Calculated properties

Ba6Hf3TaMoReO18 (Pm); r2SCAN; largest site-resolved magnetic moment: 1.48 Bohr magnetons; magnetization: 0.00 T; E(lowest non-FM order) − E(FM): -77 meV per magnetic atom
Ga2SeS (R3m, #160), light: 405, lifetime: 1, gap: HSE06, bands: semilocal; a photovoltaic cell's simulation (drift-diffusion, with HSE06's gap and AMSET on r²SCAN's bands); monochromatic cell efficiency η at 405 nm: 41.9 %; open-circuit voltage under 405 nm laser illumination: 1.61 V; Jsc/Pin (405 nm laser): 312 mA/W; FF (laser, λ = 405 nm): 84 %
CuCoO2 (Pca21); r²SCAN+U; total magnetic moment per atom: 0.01 μ_B/atom
Fe3CoRh2 (P-3m1, #164); r²SCAN+rVV10; largest site-resolved magnetic moment: 3.32 Bohr magnetons; magnetization: 2.08 T; magnitude of the spin polarization at the Fermi level: 61 %; E(lowest non-FM order) − E(FM): 142 meV per magnetic atom
Mn3Ni4Ga (P4/mmm, #123); r2SCAN; volume per atom: 12.3 A^3/atom
SrC2 (R-3m); r2SCAN; volume per atom: 16.2 A^3/atom [lab value: SrC2 (I4/mmm): volume 19.09 Å³/atom (diffraction)]
PdCu4 (P42/m, #84); PBEsol+DMFT at 600 K with a fixed double counting, paramagnetic; energy gap from paramagnetic DMFT: 0.0 eV; m*/m_DFT from DMFT: 1.00; DMFT Sommerfeld coefficient Cel/T per formula unit: 4.1 mJ/(mol K²); maximum instantaneous local moment along a single axis (DMFT): 0.57 Bohr magnetons; largest persistent on-site moment along one axis in the paramagnetic DMFT solution: 0.00 Bohr magnetons
V3Cr5Ag2 (P4/nmm, #129); r2SCAN; volume per atom: 14.0 A^3/atom
LiFe2TcO6 (P1, #1); r²SCAN+U; largest site-resolved magnetic moment: 3.88 Bohr magnetons; magnetization: 0.23 T; E(lowest non-FM order) − E(FM): -164 meV per magnetic atom
BTe (P-3); r²SCAN+rVV10; volume per atom: 21.3 A^3/atom
LaCu2Au4 (I4/mmm, #139); r2SCAN; density: 13.50 g/cm³; E_hull (compound itself excluded from the hull): 73 meV/atom; cohesive energy Ec: 4.04 eV atom⁻¹; D(EF): 0.57 per eV per atom
SrCu3Tc4O12 (Im-3, #204); r²SCAN+U; modulus of rigidity: 102 GPa; E: 267 GPa